{"formula": "La2CoAl8", "sg": "Cmmm", "case": "Ga substituting for Al (site 3 of 3), 1 in 24", "xc": "DFT-HSE06", "substitutional energy [eV]": 0.00}
{"formula": "HfTi₂MoN₄ (112̄0)", "sg": "P3̄m1, no. 164", "case": "film 5.9 angstroms in thickness", "xc": "HISS", "remark": "doubtful: the cells may differ in a second way, such as a distortion that only some of them made, so their differences needn't come from the stated change", "DOS within ~0.2 eV of EF [states/eV per atom]": 0.280}
{"formula": "Ca₃PBrCl₂", "sg": "P4/mmm, no. 123", "xc": "DFT-r2SCAN", "speed of sound (shear waves, polycrystal) [km/s]": 3.305, "Debye temperature from elastic constants [K]": 362.2}
{"formula": "Fe₂Co₃Ni₃", "sg": "P1̄, no. 2", "case": "Ru atom occupying a Fe lattice site, 1/8 substitution", "xc": "optPBE-vdW", "DOS within ~0.4 eV of EF [states/eV per atom]": 1.271, "spin polarization P close to the Fermi level [%]": -38.53, "M_tot per cell [μ_B]": 42.56, "largest single-site spin moment (m_max) [μ_B]": 2.245}
{"formula": "Mg3Zn5S8", "sg": "P3m1", "case": "As substituting for S (site 5 of 8), 1 in 24", "xc": "DFT-PBEsol", "substitutional energy [eV]": 3.56}
{"formula": "AgAlSiTe2Se2", "sg": "C2", "xc": "r²SCAN+D3(BJ)", "remark": "doubtful: it includes the strain energy of another functional's geometry", "enthalpy of mixing ΔH_mix from the I4̄ end members AgAlSiTe₄ and AgAlSiSe₄ [meV atom⁻¹]": 12.79}
{"formula": "SrS₂", "sg": "C2/c, no. 15", "case": "N atom occupying a S lattice site, 1/16 substitution", "xc": "DFT-r2SCAN", "M_tot per cell [μ_B]": 1, "largest single-site spin moment (m_max) [μ_B]": 0.475}
{"formula": "Ni₂Mo₃O₈", "sg": "P6₃mc, no. 186", "case": "Fe atom occupying a Ni lattice site (4-fold site), 1/4 substitution", "xc": "DFT-PBEsol", "remark": "doubtful: a label or description may not fit the structure that was computed", "substitutional energy [eV]": -0.92}
{"formula": "Co₅Pd", "sg": "P3̄m1, no. 164", "xc": "PBEsol+DMFT", "theoretical band gap [eV]": 0.00}
{"formula": "6R-TaS₂", "case": "Pb atom occupying a Ta lattice site (site 2 of 2), 1/8 substitution", "xc": "DFT (LDA)", "remark": "doubtful: it includes the strain energy of another functional's geometry", "substitutional energy [eV]": 5.37}
{"formula": "SrO₂", "sg": "I4/mmm, no. 139", "measured": "volume 13.76 Å³/atom (diffraction)", "xc": "DFT-HSE06", "atomic volume [Å3/atom]": 14.0}
{"formula": "In6GaAlN8", "sg": "Cm", "case": "neutral In vacancy (site 4 of 6), 32-atom cell", "xc": "DFT-r2SCAN", "M_tot per cell [μ_B]": 3, "largest single-site spin moment (m_max) [μ_B]": 0.715}
{"formula": "Zr₂TiN (010)", "sg": "Immm, no. 71", "case": "film 4.1 angstroms in thickness", "xc": "DFT-PBEsol", "electron work function [eV]": 3.26}
{"formula": "CsCl-type PdIn", "case": "Co atom occupying a Pd lattice site, 1/16 substitution", "xc": "DFT-r2SCAN", "unit-cell parameter a [Å]": 3.262, "avg. dopant–NN distance (8 neighbors) [Å]": 2.805, "volumetric strain based on volume per atom [%]": -0.467}
{"formula": "MgLaNi₂P₂ (112̄0)", "sg": "P3̄m1, no. 164", "case": "film 5.9 angstroms in thickness", "xc": "N12", "electron work function [eV]": 3.44}
{"formula": "CaNiSi₂ (112̄0)", "sg": "P6₃/mmc, no. 194", "case": "film 3.8 angstroms in thickness", "xc": "DFT (LDA)", "remark": "doubtful: it includes the strain energy of another functional's geometry", "surface energy per unit area [J/m2]": 1.43}